Calculated properties

Crystal; Space group; Case; Theory; Remark; ω_max(Γ) [cm⁻¹]; lab value
Tl4NaBr3I2; C2/m; -; HSE; without LO-TO splitting; 173; -
InAl2N3 (indium aluminum nitride); P3m1; ε_[0001] = -1%, uniaxial; GGA-PBEsol; without LO-TO splitting; 789; -
A15 IrV3; -; ε_[001] = -1.5%, uniaxial; HSE; without LO-TO splitting; 341; -
Ba2HfPdO6; Fm-3m; -; r²SCAN; without LO-TO splitting; 756; -
Z-phase TaCrN; P4/nmm; +0.75% biaxial strain in the (001) plane; GGA-PBEsol; without LO-TO splitting; 592; -
NaRb2AsBr2Cl4; I4/mmm; -; PET-MAD-S 1.6 (machine-learned potential); without LO-TO splitting; 273; -
CdAgAsO4; I-4; -; MACE-MPA-0 (machine-learned potential); without LO-TO splitting; 768; -
CdHgZn2Se4 (cadmium mercury zinc selenide); P3m1; -; r²SCAN; without LO-TO splitting; 226; -
MgTaCo2; P4/mmm; -0.8% biaxial strain in the (001) plane; PET-OMat-S (machine-learned potential); without LO-TO splitting; 285; -
CdZnSi2As4; I-4; -; PET-MAD-S 1.6+D3(BJ) (machine-learned potential); without LO-TO splitting; 394; -
BeCdSe2 (beryllium cadmium selenide); P-4m2; at the lattice parameters of BeZnSe2; r²SCAN; without LO-TO splitting; 536; -
Hf8CN; Fm-3m; -; SevenNet-l3i5 (machine-learned potential); without LO-TO splitting; 509; -
InScO3 (indium scandium oxide); R3c; -; r²SCAN; without LO-TO splitting; 637; -
AlB3As4; R3m; P = 16 GPa; GGA-PBEsol; without LO-TO splitting; 750; -
InGaBAlP4; Pm; ε_[001] = -3.6%, uniaxial; HSE; without LO-TO splitting; 674; -
RhCaSiN; P4/nmm; -; GGA-PBEsol; without LO-TO splitting; 970; -
intermetallic TiAgAu; I4mm; -; BEEF-vdW; without LO-TO splitting; 206; -
KLiTe (potassium lithium telluride); Pnma; -; r²SCAN; without LO-TO splitting; 296; -
t-HfO2; -; +5.4% [001]/[110] shear strain; LDA; without LO-TO splitting; 679; unstrained HfO2 (P21/c): highest zone-centre phonon = 773 cm⁻¹ (Raman scattering)
10H-ZnS; P63mc; biaxial ε_∥ = -1.5%, (11-20) plane; r²SCAN; without LO-TO splitting; 350; unstrained ZnS (F-43m): highest zone-centre phonon = 277 cm⁻¹ (Raman scattering at room temperature)
Ta3ZrW2C3 (tantalum zirconium tungsten carbide); P3m1; -; GGA-PBEsol; without LO-TO splitting; 663; -
A15 Mo3Si; Pm-3n; -; HISS; without LO-TO splitting; 358; -
Zn3HgS2Te2; R3m; -; GGA-PBEsol; without LO-TO splitting; 320; -
In3Al2N5; I-4m2; -; r²SCAN; without LO-TO splitting; 709; -